formula, symmetry, case, functional, remark, result, experimental value
Ca2In intermetallic, "Cmc21, #36", -, r2SCAN, -, formation energy from the elements -0.34 eV per atom, -
alpha-NbO2, I41/a, at 6 GPa, HSE06, -, ΔV/V -2.261 %, -
WMo2CrC4, Imm2, Imm2 order with 67% unlike pairs, MACE-MPA-0 (machine-learned potential), -, formation energy from the elements -0.04 eV per atom, -
ordered Ni3Si0.5Ge0.5, "P4/mmm, #123", "ε_[100] = +1%, uniaxial", HSE06, -, calculated band gap Eg 0.00 eV, -
Bi1 Fe1 Nb1 O6 Sr1, "R3, #146", -2.25% biaxial (0001) strain at constant perpendicular cell length, PBEsol+U, -, largest on-site spin moment 3.780 Bohr magnetons, -
O2 Si1, "P212121, #19", biaxially strained by +2% in the (010) plane, PBEsol, -, mean atomic volume 15.6 Å^3/atom, unstrained O2 Si1 (P3221): volume = 12.56 Å³/atom (diffraction)
RuCo6Ni intermetallic, "P4/mmm, #123", -, HSE12s, doubtful: the cell isn't fully relaxed, net magnetization 1.95 μB/atom, -
Ag2ZnSiS2Te2, Cm, -, HSE06, -, mean atomic volume 25.2 Å^3/atom, -